Sn4Ge4SeS3Te4 [#8] by r2SCAN+rVV10 -> volume per atom 26.8 Å^3/atom
W2GeSi3 [P21/m] by r2SCAN+SOC -> volume per atom 13.8 Å^3/atom
ZrS2 [Fd-3m] by HSE -> volume per atom 23.8 Å^3/atom
Mg3LaY2Ir3 [#38] by GGA-PBEsol -> volume per atom 20.6 Å^3/atom
CsCl-type PtAl by MEAM (force field) -> volume per atom 14.0 Å^3/atom
SrZnGe [#187] by HSE -> volume per atom 25.1 Å^3/atom
ScNi8P2 [C2/m] by r2SCAN+rVV10 -> volume per atom 11.5 Å^3/atom
Sc2SnSe [#166] by PET-OMAD-S (machine-learned potential) -> volume per atom 21.6 Å^3/atom
Cd5S2SeTe2 [#8] by Stillinger-Weber (force field) -> volume per atom 28.8 Å^3/atom
MoReS4 [#7] by r2SCAN+D3(BJ) -> volume per atom 17.7 Å^3/atom
Na2PtTe2 [#36] by PET-OMat-S (machine-learned potential) -> volume per atom 28.3 Å^3/atom
melilite-type Be2Pr2GeO7 by MACE-MPA-0 (machine-learned potential) (remark: not the ground state) -> volume per atom 12.2 Å^3/atom; vs experimental value: volume 11.87 Å³/atom (diffraction)
Mn2Ga [#69] by SevenNet-l3i5 (machine-learned potential) -> volume per atom 13.5 Å^3/atom
Sn2SiSe2S2 [#8] by GGA-PBEsol -> volume per atom 27.1 Å^3/atom
cubic Nb3Sn by GGA-PBEsol -> volume per atom 18.1 Å^3/atom; vs experimental value: volume 18.49 Å³/atom (diffraction)
InGaAl4P2Sb4 [#8] by HSE -> volume per atom 26.9 Å^3/atom
Cu2ZnPbS4 [#31] by GGA-PBEsol -> volume per atom 20.2 Å^3/atom
Sn5BiSe6 [#12] by GGA-PBEsol -> volume per atom 26.5 Å^3/atom
Ti2Ag [I4/mmm] by r²SCAN -> volume per atom 17.1 Å^3/atom
BeZnTe2 [#31] by HSE -> volume per atom 25.5 Å^3/atom
NaAg3ZrSe3S [#160] by HSE -> volume per atom 27.7 Å^3/atom
Mo3WCr9 [R3m] by HSEsol -> volume per atom 12.4 Å^3/atom
Pd4Au3 [#71] by PET-MAD-S 1.6 (machine-learned potential) -> volume per atom 16.1 Å^3/atom
Sr3FeSn2O9 [#164] by r²SCAN -> volume per atom 12.7 Å^3/atom
half-Heusler TiIrAs by MACE-MPA-0 (machine-learned potential) -> volume per atom 17.7 Å^3/atom
La4Po3Te [#221] by rev-vdW-DF2 -> volume per atom 36.0 Å^3/atom
AuZnGe [#216] by r²SCAN -> volume per atom 18.7 Å^3/atom
Sc6PtTe2 [#189] by PET-MAD-S 1.6 (machine-learned potential) -> volume per atom 22.2 Å^3/atom
Zn2Ga3In3 [#12] by MACE-MPA-0 (machine-learned potential) -> volume per atom 21.2 Å^3/atom
NbMoO4 [#119] by GGA-PBEsol -> volume per atom 11.1 Å^3/atom
Pt2AgS3 [#164] by GGA-PBEsol -> volume per atom 18.0 Å^3/atom
Zr4Ti2NbBi [#38] by r2SCAN+SOC -> volume per atom 21.2 Å^3/atom